Computed values

Within r2SCAN, ordered InGaSb₀.₅As₀.₅Bi (space group R3m, No. 160) is found to have a volume of 32.1 Å³/atom. Within PBEsol, Au (space group Fm3̄m, No. 225) is found to have a volume of 17.0 Å³/atom. In experiments on Au (Fm-3m), the volume is 16.96 Å³/atom (diffraction). PdNiAlBi (space group Pmn21) was studied in PBE, where its volume equals 17.5 Å³/atom. Within PET-MAD-S 1.6 (machine-learned potential), Ga₂SiTe (space group P3m1, No. 156) is found to have a volume of 25.7 Å³/atom. GaAlInP₂As (space group Cm, No. 8) was studied in MACE-MPA-0 (machine-learned potential), where its volume equals 23.5 Å³/atom. Ta₂O₅ (space group Pmmn, No. 59) was studied in PBEsol, where its volume equals 13.8 Å³/atom. As measured, Ta2O5 (Pmmm) has a volume of 12.73 Å³/atom (diffraction). Within PBE, SrCaCrReO₆ (space group F4̄3m, No. 216) (remark: doubtful) is found to have a volume of 11.9 Å³/atom. Hf6ZrSnO16 (space group Amm2) was studied in PBEsol, where its volume equals 10.9 Å³/atom.